Simulation summary

1. ordered Sr₀.₅Ca₀.₅TiO₃ [No. 123]: PBEsol volume per atom 12 Å3/atom
2. HfSiC₂ [No. 186]: MACE-MPA-0 (machine-learned potential) (remark: doubtful: it relaxed to a cell whose proportions differ from the given one's by over 8%) C44 45.50 GPa
3. Al₈Ni₄Th [No. 139]: PET-OMat-S (machine-learned potential) volume per atom 15 Å3/atom
4. B₂AlN₃ [No. 119]: PBEsol volume per atom 7 Å3/atom
5. NiGdSb [No. 216]: HSE06 magnetic moment per atom 2.3 Bohr magnetons per atom
6. ordered Si₀.₅Ge₀.₅O₂ [No. 65]: PBEsol volume per atom 9 Å3/atom
7. GaCuFeCr [No. 99], at p = 16 GPa: LAK calculated bandgap energy 0.0 eV
8. Mn₃TiO₆ [No. 146]: PET-OMat-S (machine-learned potential) frequency of the lowest Γ-point optical mode (negative values denote imaginary frequencies) 147.8 cm^-1
9. D022 niobium trialuminide, (001) biaxial strain, ε = +2.25%: MS2 D(E) averaged from about 0.2 eV below to about 0.2 eV above EF 0.125 states/eV per atom, energy difference ΔE with respect to the unstrained lattice 15.96 meV atom⁻¹, average in-plane stress (tensile positive) 6.856 GPa
10. ScSbSe₂Te [No. 160]: HSEsol calculated minimum direct energy gap 0.731 eV
11. Cr₂As [No. 129]: r²SCAN (remark: doubtful) magnetic moment per atom 0.0 Bohr magnetons per atom
12. bcc Fe [Im-3m]: r²SCAN D(E) averaged from about 0.2 eV below to about 0.2 eV above EF 0.734 states/eV per atom, ⟨vF⟩ 4.418 10⁵ m/s, spin polarisation near the Fermi level -67.15 %, maximum atom-resolved spin moment 2.661 Bohr magnetons [expt.: ordered moment 2.175 μB (α, for Fe, 300 K, spin moment)]
13. hexagonal tungsten(VI) oxide [No. 191]: revPBE calculated bandgap energy 0.7 eV [expt.: WO3 (P6/mmm): band gap 2.81 eV (nanostructure, UV-vis diffuse reflectance)]
14. ordered Ge₀.₂₅Si₀.₇₅ [No. 156]: r²SCAN frequency of the lowest Γ-point optical mode (negative values denote imaginary frequencies) 94.07 cm^-1
15. CdK₄P₂ [No. 166]: PET-OMat-S (machine-learned potential) (remark: without LO-TO splitting) highest-frequency Γ mode without LO–TO splitting 325 cm^-1 [expt.: highest zone-centre phonon 355 cm⁻¹ (powder, far-infrared absorption)]
16. MnSiO₃ (manganese metasilicate) [No. 148], in the MnGeO₃ lattice: PBEsol maximum atom-resolved spin moment 4.426 Bohr magnetons
17. Bi₃Sb₃SeS₂Te₆, nanosheet, in-plane strain: -0.8%, biaxial: PBEsol energy difference ΔE with respect to the unstrained lattice 1.175 meV atom⁻¹, mean in-plane 2D stress (positive = tensile) -0.660 N/m
18. HgO [P3221]: PBE+D3(BJ) total-energy difference E − E_Pnma 1.23 meV atom⁻¹
19. CsCl-type HgLi: r²SCAN (remark: without LO-TO splitting) highest-frequency Γ mode without LO–TO splitting 264 cm^-1
20. Sn₂Ag₅Pd [No. 25]: PET-OMat-S (machine-learned potential) (remark: without LO-TO splitting) highest-frequency Γ mode without LO–TO splitting 150 cm^-1
21. Au₂C₃I [No. 166]: PBEsol D(E) averaged from about 0.4 eV below to about 0.4 eV above EF 0.269 states/eV per atom
22. InScYN₃ [No. 107], (100) biaxial strain, ε = -1%: r²SCAN (remark: without LO-TO splitting) highest-frequency Γ mode without LO–TO splitting 610 cm^-1
23. V₂BiTaO₁₀ [No. 6]: PBE formation energy from the elements -2.0 eV per atom
24. Al3B5As8 [Pm]: LDA volume per atom 16 Å3/atom
25. SnNi₃PbS₂ [No. 166]: PBE frequency of the lowest Γ-point optical mode (negative values denote imaginary frequencies) 52.90 cm^-1
26. Cr₄MgO₈ [No. 216], FM spin arrangement: AM05 magnetic moment per atom 0.8 Bohr magnetons per atom
27. TiTaNb2Co4 [Amm2], +1.6% uniaxial strain along [001], other dimensions held: PET-MAD-S 1.6 (machine-learned potential) energy difference ΔE with respect to the unstrained lattice 2.999 meV atom⁻¹, tension-positive uniaxial stress 4.287 GPa
28. MoS3 [Pm-3m]: PBEsol theoretical density 3.211 g cm⁻³, mean nearest-neighbour distance 2.316 Å, cell length a 4.632 Å, average distance from the S site to its 2 nearest neighbors 2.316 Å
29. ordered Mg₀.₇₅Zn₀.₂₅O [No. 166], under uniaxial strain of -0.5% in the [0001] direction: LDA (VWN) calculated bandgap energy 3.1 eV
30. CdHgSTe [R3m]: PBE volume per atom 32 Å3/atom
31. γ-copper iodide: PW91 Voigt–Reuss–Hill shear modulus 14.95 GPa, Hill Young's modulus EH 39.84 GPa, C11 51.17 GPa, C12 33.76 GPa, C44 21.48 GPa [expt.: C11 45.1 GPa (sphalerite), C12 30.7 GPa (sphalerite), C44 18.2 GPa (sphalerite)]
32. Al₃Co₂Ag [No. 10]: PBEsol volume per atom 13 Å3/atom